DFT results

With GGA-PBEsol, we obtain for γ-CuTi (P4/nmm) (ε_[110] = -1.5%, uniaxial) a cell volume per atom of 14 Å3/atom. Measurements on unstrained CuTi (P4/nmm) find a volume of 14.22 Å³/atom (diffraction).

Calculations on wurtzite aluminum antimonide ((0001) in-plane biaxial strain of -0.5%) with SevenNet-l3i5 (machine-learned potential) yield a cell volume per atom of 30 Å3/atom. In the lab, unstrained AlSb (F-43m) shows a volume of 28.86 Å³/atom (diffraction).

With GGA-PBE, we obtain for TlFe$_3$Se$_3$ (P6$_3$/m) a cell volume per atom of 21 Å3/atom.

Calculations on silicon carbide (SiC) (P6$_3$/mmc) with GFN1-xTB (tight binding) yield a cell volume per atom of 17 Å3/atom. As measured, SiC (27-layer polytype, R3m) has a volume of 10.34 Å³/atom (diffraction).

Calculations on Cd2WC2 (Imm2) with PET-OMat-S (machine-learned potential) yield a cell volume per atom of 19 Å3/atom.

With PET-OMAD-S (machine-learned potential), we obtain for strontium hexaboride (SrB$_6$) (Pm-3m) a cell volume per atom of 10 Å3/atom.

With GGA-PBE, we obtain for InGaAlP3 (Imm2) a cell volume per atom of 23 Å3/atom.

With GFN1-xTB (tight binding), we obtain for Si$_3$C$_2$Ge (Cm) a cell volume per atom of 15 Å3/atom.

With MACE-MPA-0+D3(BJ) (machine-learned potential), we obtain for SbTaO4 (Cmmm) a cell volume per atom of 14 Å3/atom. As measured, SbTaO4 (Pnna) has a volume of 13.37 Å³/atom (diffraction).

Calculations on alpha-quartz GeO2 (P3221) (-1.2% biaxial strain in the (0001) plane) with GGA-PBE yield a cell volume per atom of 14 Å3/atom. As measured, unstrained GeO2 (P3221) has a volume of 13.53 Å³/atom (diffraction).

Calculations on Sn$_2$Ge$_3$Se$_5$ (C2/m) ((001) in-plane biaxial strain of +1%) with GGA-PBEsol yield a cell volume per atom of 24 Å3/atom.

Calculations on In3Cu5O4 (Pm) (at 6 GPa) with GGA-PBEsol yield a cell volume per atom of 14 Å3/atom.